Formula & Symmetry & System & Method & Remark & Result & experimental value \\
\hline
Mg3BeGe4P8 & C2 & - & r²SCAN & - & volume 21 Å^3/atom & - \\
perovskite cadmium metastannate & - & substitutional Ge impurity at the Sn site (Ge_{Sn}), 1 of 8 replaced & r2SCAN+D3(BJ)-ATM & - & calculated widest band gap in the vicinity of the Fermi level 1.633 eV; calculated HOMO-LUMO gap 1.633 eV & undoped CdSnO3 (Pnma): band gap 3.0 eV (powder) \\
Y4Zn3Al & Pmmm & Ca substituting for Y (next to 2 Al and 6 Zn), 1 in 16 & PET-OMat-S (machine-learned potential) & - & substitution energy 0.4 eV & - \\
face-centered cubic gold & - & substitutional In (In_{Au}), 1 of 27 replaced & HSE12 & doubtful & density of states within about 0.4 eV of the Fermi energy 0.184 states/eV per atom & - \\
Ba4Au3 & - & (10-11) film, about 9 Å thick, with La for the outermost Ba & BLYP & - & vacuum work function 1.1 eV & - \\
SbNO & Cc, No. 9 & - & r²SCAN & - & volume 20 Å^3/atom & - \\
Ta4CoIr3Ge4 & R3m & - & GGA-PBEsol & doubtful: the average over energy may be far from the value at the Fermi level itself, and can even change the other way & density of states within about 0.4 eV of the Fermi energy 0.462 states/eV per atom & - \\
Ba2Ag3GaAl4 & C222, No. 21 & substitutional Ca impurity at the Ba site (Ca_{Ba}), 1 of 6 replaced & GGA-PBEsol & - & density of states within about 0.4 eV of the Fermi energy 0.536 states/eV per atom & - \\
Pd2SeS3 & P21 & (100) surface, 11.5 Å film & HSE & - & E_vac − E_CBM 4.3 eV & - \\
cassiterite (tin dioxide) & - & - & SCAN+rVV10 & - & calculated widest band gap in the vicinity of the Fermi level 1.606 eV; calculated HOMO-LUMO gap 1.606 eV & band gap 3.5 eV (approximate) \\
(100)-oriented Ru3PtNi2 surface & Pmma, No. 51 & 3.7 Å thick & HSE & doubtful: it includes the strain energy of another functional's geometry & surface formation energy 2.5 J/m² & - \\
TiZr2TaSe8 & C2/m, No. 12 & neutral Se monovacancy (V_{Se}) (site 4 of 4), simulation box of 24 atoms & r²SCAN & - & density of states within about 0.4 eV of the Fermi energy 0.525 states/eV per atom & - \\
MgVO2 & I41/amd, No. 141 & substitutional Zr impurity at the vanadium site (Zr_{V}), 1 of 8 replaced & GGA-PBEsol & doubtful: the moment doesn't fit the electron count, so bands are partly filled on this k-mesh & calculated HOMO-LUMO gap 0.000 eV & - \\
NpSi2 & C2/c & neutral Si vacancy, 24-atom cell & GGA-PBEsol & - & density of states within about 0.4 eV of the Fermi energy 2.005 states/eV per atom; total spin moment per cell 0.045 μ_B; maximum spin magnetic moment on a single atom 3.269 μ_B & - \\
Sr2WAgO6 & C2/m, No. 12 & substitutional Ca impurity at the Sr site (Ca_{Sr}), 1 of 6 replaced & HSE & doubtful: the cells may differ in a second way, such as a distortion that only some of them made, so their differences needn't come from the stated change & substitution energy -0.4 eV & - \\
Ca2Cu3ZnGa4 & P-4m2, No. 115 & substitutional Ge impurity at the Ga site (Ge_{Ga}) (site 3 of 3), 1 of 16 replaced & GGA-PBEsol & - & substitution energy -0.4 eV & - \\
(110)-oriented HfCoNiIn surface & F-43m, No. 216 & 8.7 Å thick & GGA-PBEsol & - & average nearest-neighbour interatomic distance 2.557 angstrom; distance between the top and bottom atomic planes of the slab 6.975 angstrom; separation of the closest pair of atoms 2.485 angstrom & - \\
ZnPS3 & P-1 & sheet, 1 layer & PET-OMat-S+D3(BJ) (machine-learned potential) & - & energy of cleavage 0.3 J/m² & - \\
NbN (niobium nitride) & I41md, No. 109 & - & WC & - & calculated Eg 0.3 eV & NbN (phase not stated): band gap 0 eV (a metal, no gap) \\
(110)-oriented Fe2Ir3Zn surface & P4/mmm, No. 123 & 5.7 Å thick & GGA-PBEsol & - & average nearest-neighbour interatomic distance 2.529 angstrom; distance between the top and bottom atomic planes of the slab 4.278 angstrom; separation of the closest pair of atoms 2.471 angstrom & - \\
In3S4 & Fd-3m, No. 227 & - & GGA-PBEsol & - & volume 24 Å^3/atom & volume 22.02 Å³/atom (diffraction) \\
(010)-oriented La5RuSn2 surface & Pbam, No. 55 & 18.7 Å thick & GGA-PBEsol & - & density of states within about 0.2 eV of the Fermi energy 0.968 states/eV per atom & - \\
NbW7 & R-3m, No. 166 & neutral antisite W on the Nb sublattice (W_{Nb}), supercell size: 32 atoms, chemical potential limit: Nb-rich & SG4 & doubtful: it includes the strain energy of another functional's geometry & formation energy 0.3 eV & - \\
PdNi2Sn4 & C2/m, No. 12 & - & HSE & - & density of states within about 0.2 eV of the Fermi energy 0.285 states/eV per atom & - \\
21R-SiC & R3m & - & HSE & - & calculated widest band gap in the vicinity of the Fermi level 2.744 eV; calculated HOMO-LUMO gap 2.744 eV & band gap 2.86 eV (21R, 4.2 K, indirect, exciton gap (exciton binding energy not added)) \\
FeRh2Se4 & P-1, No. 2 & substitutional Au impurity at the Fe site (Au_{Fe}), 1 of 4 replaced & r2SCAN+rVV10 & doubtful: the moment doesn't fit the electron count, so bands are partly filled on this k-mesh & total spin moment per cell 3.498 μ_B; maximum spin magnetic moment on a single atom 3.314 μ_B & - \\
MoIrSi & Pnma, No. 62 & neutral Ir monovacancy (V_{Ir}), simulation box of 24 atoms & GGA-PBEsol & - & density of states within about 0.4 eV of the Fermi energy 0.724 states/eV per atom & - \\
La2Pd6B & R-3m & (0001) surface, 10.3 Å film & GGA-PBEsol & - & surface formation energy 1.0 J/m² & - \\
Y2SiS & I41/amd, No. 141 & neutral Y monovacancy (V_{Y}), simulation box of 32 atoms & r²SCAN & - & average displacement of first-nearest-neighbor atoms away from the defect site 0.001 angstrom; largest atomic shift in the host crystal 0.152 angstrom & - \\
RbNaCuP & P21/m, No. 11 & - & GGA-PBEsol & doubtful & mean electronic dielectric constant ε∞ 7.924; long-wavelength refractive index n∞ averaged over polarisation directions 2.815 & - \\
(11-20)-oriented InBiSe2 surface & R3m, No. 160 & 4.2 Å thick & HSE & - & ionization potential (IP) 5.2 eV & - \\
TaV2Mn3 & P4/mmm, No. 123 & neutral antisite vanadium on the Mn sublattice (next to 6 Mn and 8 V), simulation box of 24 atoms & r²SCAN & - & average displacement of first-nearest-neighbor atoms away from the defect site 0.013 angstrom; largest atomic shift in the host crystal 0.019 angstrom & - \\